Calculated properties

HSE06 run on CaSbSn2 [P4/mmm, tetragonal], under biaxial strain of -3% in the (001) plane finished: volume per atom = 26.4 Å³/atom
r²SCAN run on AgCu6Si [P-6m2] finished: volume per atom = 12.3 Å³/atom
vdW-DF-cx run on BBr3 [P6_3/m, hexagonal], external pressure of 4 GPa finished: volume per atom = 22.8 Å³/atom [expt.: BBr3 (P63/m) at ambient pressure: volume 30.65 Å³/atom (diffraction)]
PET-OMat-S (machine-learned potential) run on SnPb3S8 [R-3] finished: volume per atom = 27.9 Å³/atom
HSE06 run on SrIrCoB2 [I-4m2] finished: volume per atom = 15.1 Å³/atom
rVV10 run on 2H-NbS2 [P6_3/mmc, hexagonal], under biaxial strain of -2.4% in the (0001) plane finished: volume per atom = 19.0 Å³/atom
r²SCAN run on Ta7Pt [I4/mmm], -0.5% uniaxial strain along [100] finished: volume per atom = 17.5 Å³/atom
HSE06 run on Al3NP2 [P3m1, trigonal], under biaxial strain of -2% in the (0001) plane finished: volume per atom = 16.3 Å³/atom
r2SCAN+rVV10 run on AsCdNTh [R-3m, rhombohedral], uniaxial [11-20] strain of -1.5% finished: volume per atom = 20.5 Å³/atom
OFR2 run on chalcopyrite AgAlS2, external pressure of 0.5 GPa finished: volume per atom = 20.7 Å³/atom [expt.: AgAlS2 (I-42d) at ambient pressure: volume 20.80 Å³/atom (diffraction)]
WC run on Cu4HfY [P4/mmm, tetragonal] finished: volume per atom = 15.5 Å³/atom
PET-OMat-S (machine-learned potential) run on GaN3Sc2 [Pmmm, orthorhombic] finished: volume per atom = 11.1 Å³/atom
HISS run on AlBaGe2In [P3m1, trigonal] finished: volume per atom = 26.5 Å³/atom
r2SCAN0+SOC run on Zn8S6TeSe [Pm] finished: volume per atom = 21.0 Å³/atom
r²SCAN run on K3NbO9Ta2 [Cmmm, orthorhombic] finished: volume per atom = 12.7 Å³/atom
mBEEF run on Br6Li2RbSb [R-3, rhombohedral], under biaxial strain of -0.8% in the (0001) plane finished: volume per atom = 34.4 Å³/atom
MS2 run on MgPdZnZr [F-43m, cubic] finished: volume per atom = 17.1 Å³/atom
HSE12s run on Hf2NSn MAX phase [P6_3/mmc, hexagonal] finished: volume per atom = 16.6 Å³/atom
r2SCANh run on P6SiSn2Zn3 [C2, monoclinic] finished: volume per atom = 21.1 Å³/atom
PET-OMat-S (machine-learned potential) run on K2P2PbSn [P3m1, trigonal] finished: volume per atom = 31.4 Å³/atom
LDA run on ZrVAu [P4/nmm], at 2.5 GPa finished: volume per atom = 16.6 Å³/atom
r²SCAN run on HgS [R3m, rhombohedral] finished: volume per atom = 26.1 Å³/atom [expt.: HgS (F-43m): volume 25.05 Å³/atom (diffraction)]
r²SCAN run on SbSc2Te [R-3m, rhombohedral] finished: volume per atom = 25.6 Å³/atom
PET-OMAD-S (machine-learned potential) run on CSi6Sn3 [Cm, monoclinic] finished: volume per atom = 21.5 Å³/atom